Calculated properties

At the r2SCAN meta-GGA level, TaIrO4 (space group #31) shows a length of lattice vector a of 3.118 Å, a lattice constant b of 9.258 Å and a cell parameter along the c axis of 4.708 Å.
When Ge (P63/mmc) is measured, a = 3.986, c = 6.577 Å (nanostructure, synchrotron X-ray diffraction). At the GGA-PBEsol level, 2H-germanium shows a length of lattice vector a of 4.007 Å and a cell parameter along the c axis of 6.611 Å.
According to GGA-PBEsol, InGaPSb (space group R3m) has a length of lattice vector a of 4.229 Å and a cell parameter along the c axis of 41.81 Å.
At the GGA-PBEsol level, Pb substituting for Bi in Cu12AlZnBi2 (space group P-6m2) (16.7% Pb) shows a length of lattice vector a of 5.461 Å, a cell parameter along the c axis of 8.434 Å, an average distance from the impurity site to the 12 nearest atoms of 2.708 Å and a lattice volume change on a per-atom basis of -0.546 %.
According to GGA-PBE, Br incorporated on the S sublattice (Br_S) in a sheet of TaS2 (tantalum disulfide) (+1% in-plane biaxial strain, 1 in 24 substituted) has a length of lattice vector a of 3.373 Å, a thickness t measured between outermost atomic centres of 3.407 Å, an average distance from the impurity site to the 3 nearest atoms of 2.756 Å and a change in the in-plane area per atom of 0.000 %.
In experiments on Ti3Al (P63/mmc), a = 5.775, c = 4.638 Å (α2 (DO19)) and the density is 4.2 g/cm³. At the GGA-PBEsol level, Ti3Al (space group P63/mmc) shows a length of lattice vector a of 5.688 Å, a cell parameter along the c axis of 4.606 Å, a mass density of 4.389 g/cm3, a mean nearest-neighbour distance of 2.799 Å and an average bond length from Al to its 12 closest atoms of 2.828 Å.
At the GGA-PBEsol level, Ti incorporated on the Sc sublattice (Ti_Sc) (site 2 of 2) in YSc2InN4 (space group #119) (Ti doping level: 25%) shows a length of lattice vector a of 4.594 Å, a cell parameter along the c axis of 9.140 Å, an average distance from the impurity site to the 6 nearest atoms of 2.199 Å and a lattice volume change on a per-atom basis of -2.353 %.
According to r2SCAN meta-GGA, Hf incorporated on the La sublattice (Hf_La) in LaLuF6 (space group #10) (site fraction 1/4) has a length of lattice vector a of 4.414 Å, a lattice constant b of 4.014 Å, a cell parameter along the c axis of 6.869 Å, an average distance from the impurity site to the 8 nearest atoms of 2.217 Å and a lattice volume change on a per-atom basis of -3.551 %.
At the GGA-PBE level, Li incorporated on the Mg sublattice (Li_Mg) in ordered Mg0.5Zn0.5O (space group #156) (site fraction 1/9) shows a length of lattice vector a of 3.287 Å, a cell parameter along the c axis of 5.216 Å, an average distance from the impurity site to the 4 nearest atoms of 2.016 Å and a lattice volume change on a per-atom basis of -0.647 %.
According to GGA-PBEsol, Sn substituting for Co in LaCoO3 (space group R-3c) (1 in 8) has a length of lattice vector a of 5.462 Å, a cell parameter along the c axis of 13.09 Å, an average distance from the impurity site to the 6 nearest atoms of 2.035 Å and a lattice volume change on a per-atom basis of 4.376 %.
At the GGA-PBE level, Ge incorporated on the As sublattice (Ge_As) in CuPt-ordered GaAs0.5Sb0.5 (space group #160) (site fraction 1/7) shows a length of lattice vector a of 4.219 Å, a cell parameter along the c axis of 20.88 Å, an average distance from the impurity site to the 4 nearest atoms of 2.493 Å and a lattice volume change on a per-atom basis of -0.146 %.
At the GGA-PBEsol level, Be incorporated on the Al sublattice (Be_Al) (site 1 of 5) in Ga2Al5As5Sb2 (space group #8) (site fraction 1/15) shows a length of lattice vector a of 7.040 Å, a lattice constant b of 4.064 Å, a cell parameter along the c axis of 23.61 Å, an average distance from the impurity site to the 4 nearest atoms of 2.350 Å and a lattice volume change on a per-atom basis of -1.548 %.
According to GGA-PBEsol, ordered Ta0.5Nb0.5C (space group #123) has a length of lattice vector a of 3.144 Å and a cell parameter along the c axis of 4.444 Å.
According to GGA-PBE, NaAlSi (space group #67) (at a (110) biaxial strain of -1%) has a length of lattice vector a of 5.787 Å, a lattice constant b of 5.890 Å and a cell parameter along the c axis of 7.275 Å.
According to r2SCAN meta-GGA, SiGe (space group Cm) has a length of lattice vector a of 13.01 Å, a lattice constant b of 3.924 Å and a cell parameter along the c axis of 5.549 Å.
At the r2SCAN meta-GGA level, Se incorporated on the S sublattice (Se_S) in pyrite-type copper disulfide (Se doping level: 6.25%) shows a length of lattice vector a of 5.807 Å, a mean shortest interatomic distance from the doping site of 2.162 Å and a lattice volume change on a per-atom basis of 1.196 %.